{"formula": "Sc2BiAlO6 (scandium bismuth aluminum oxide)", "sg": "R3", "xc": "PET-OMat-S+D3(BJ) (machine-learned potential)", "mean atomic volume [Å^3/atom]": 12.0}
{"formula": "α-Mg3Bi2", "sg": "P-3m1", "xc": "r2SCAN", "theoretical smallest direct gap [eV]": 0.409}
{"formula": "NaLaHf2Te6 (sodium lanthanum hafnium telluride)", "sg": "Amm2", "xc": "PBE", "mean atomic volume [Å^3/atom]": 36.2}
{"formula": "rutile TiO2", "sg": "P42/mnm", "xc": "PET-MAD-S 1.6 (machine-learned potential)", "mean atomic volume [Å^3/atom]": 10.4, "experimental value": "volume 10.41 Å³/atom (diffraction)"}
{"formula": "CuBiSbCl", "sg": "R3m", "case": "1 GPa", "xc": "PBE", "mean atomic volume [Å^3/atom]": 30.4}
{"formula": "ZrMn4Al8 intermetallic", "sg": "I4/mmm", "case": "4 GPa", "xc": "PET-OMat-S (machine-learned potential)", "mean atomic volume [Å^3/atom]": 13.9}
{"formula": "BaPbSn2O6 (barium lead tin oxide)", "sg": "Amm2", "xc": "PBEsol", "theoretical smallest direct gap [eV]": 1.622}
{"formula": "KLaZr2O6", "sg": "Fm-3m", "xc": "SevenNet-l3i5 (machine-learned potential)", "mean atomic volume [Å^3/atom]": 14.7}
{"formula": "Bi2FeAlO6", "sg": "R3", "case": "+1.5% uniaxial strain along [0001]", "xc": "MACE-MPA-0 (machine-learned potential)", "remark": "not the ground state", "mean atomic volume [Å^3/atom]": 12.5}
{"formula": "HfSnO4", "sg": "Pmc21", "xc": "MACE-MPA-0+D3(BJ) (machine-learned potential)", "mean atomic volume [Å^3/atom]": 17.9}
{"formula": "Sb3B5N8", "sg": "P3m1", "xc": "LDA", "theoretical VBM–CBM gap [eV]": 0.00}
{"formula": "YHfFe4 intermetallic", "sg": "F-43m", "xc": "PBEsol", "average DOS within approximately ±0.2 eV of the Fermi level [states/eV per atom]": 0.711, "DOS spin polarization near E_F [%]": 15.52, "largest local magnetic moment (spin contribution) [μ_B]": 1.801}
{"formula": "h-BN", "sg": "P63/mmc", "case": "1.5 GPa", "xc": "HSE06@PBE", "theoretical smallest direct gap [eV]": 4.699, "experimental value": "BN (hexagonal (layered), P63/mmc): smallest direct gap 6.42 eV (film, 300 K, photocurrent excitation spectroscopy)"}
{"formula": "BaZrAg2Sb4 (barium zirconium silver antimonide)", "sg": "P4mm", "xc": "LDA", "E_form [eV per atom]": -0.48}
{"formula": "WTiO4", "sg": "Imm2", "case": "+3.6% biaxial strain in the (001) plane", "xc": "PBEsol", "remark": "doubtful", "E(ε) − E(0) [meV per atom]": 25.02}
{"formula": "CoAuCu", "sg": "P3m1", "case": "at 10 GPa", "xc": "PBE", "magnetization M [Bohr magnetons per atom]": 0.00}
{"formula": "rhombohedral BiAlO3", "sg": "R3c", "case": "at 2.5 GPa", "xc": "optB88-vdW", "theoretical smallest direct gap [eV]": 3.027}
{"formula": "AlN (aluminum nitride)", "xc": "LDA", "mean atomic volume [Å^3/atom]": 10.3, "experimental value": "volume 10.43 Å³/atom (diffraction)"}
{"formula": "Be3NBi", "sg": "Pmmm", "xc": "PET-OMat-S (machine-learned potential)", "remark": "without LO-TO splitting", "maximum zone-center phonon frequency (no LO-TO splitting) [cm⁻¹]": 845}
{"formula": "PtSSe", "case": "sheet, +4.8% biaxial strain in its plane", "xc": "PBEsol", "remark": "doubtful", "electron affinity [eV]": 4.77}
{"formula": "ordered PbS0.2Te0.8", "sg": "I4/mmm", "case": "uniaxial ε_[100] = +3%, ε_⊥ = 0", "xc": "GFN1-xTB (tight binding)", "E(ε) − E(0) [meV per atom]": 11.09, "uniaxial normal stress (compression negative) [GPa]": 4.138}
{"formula": "zinc-blende ZnS", "case": "under +2.25% shear between [001] and [110]", "xc": "PBEsol", "static relative permittivity": 9.0, "experimental value": "unstrained ZnS (sphalerite, F-43m): static permittivity 8.3 (mineral)"}
{"formula": "ordered Ga0.5Al0.5Sb", "sg": "P-4m2", "case": "2 GPa", "xc": "PBE", "remark": "without LO-TO splitting", "maximum zone-center phonon frequency (no LO-TO splitting) [cm⁻¹]": 329}
{"formula": "Be4La2YScO10", "sg": "P1", "xc": "PBEsol", "lattice parameter a [Å]": 5.116, "b-axis length [Å]": 5.185, "c-axis lattice parameter [Å]": 7.235, "crystallographic density D_x [g/cm3]": 5.264, "average nearest-neighbour interatomic distance [Å]": 1.753, "distance from oxygen to the closest atom in its first coordination shell [Å]": 1.584}
{"formula": "ordered Zr0.5Ti0.5FeH", "sg": "Amm2", "xc": "MACE-MPA-0 (machine-learned potential)", "E_form [eV per atom]": -0.25}
{"formula": "LiBaBi intermetallic", "sg": "P-62m", "case": "ε_[0001] = -1%, uniaxial", "xc": "PBE+D3", "E(ε) − E(0) [meV per atom]": 0.491, "uniaxial normal stress (compression negative) [GPa]": -0.463}
{"formula": "GeSn5", "sg": "I-4m2", "case": "1 GPa", "xc": "GFN1-xTB (tight binding)", "mean atomic volume [Å^3/atom]": 31.6}
{"formula": "W4Mo3 intermetallic", "sg": "Fmm2", "case": "-1% isotropic strain within the (001) plane", "xc": "PBEsol", "average DOS within approximately ±0.2 eV of the Fermi level [states/eV per atom]": 0.539, "E(ε) − E(0) [meV per atom]": 5.270, "⟨σ_∥⟩ (tension positive) [GPa]": -5.434}
{"formula": "Mn6FeCu intermetallic", "sg": "Pm-3", "xc": "PBE", "remark": "doubtful", "mean atomic volume [Å^3/atom]": 10.8}
{"formula": "WMoSe4", "case": "sheet, +3% biaxial strain in its plane", "xc": "WC", "E(ε) − E(0) [meV per atom]": 23.20, "mean in-plane 2D stress (positive = tensile) [N/m]": 3.909}
{"formula": "Ta2NbN3 (tantalum niobium nitride)", "sg": "P-62m", "xc": "PBE", "remark": "without LO-TO splitting", "maximum zone-center phonon frequency (no LO-TO splitting) [cm⁻¹]": 688}
{"formula": "Zn", "sg": "R-3m", "xc": "PBEsol", "mean atomic volume [Å^3/atom]": 14.5, "experimental value": "Zn (P63/mmc): volume 15.21 Å³/atom (diffraction)"}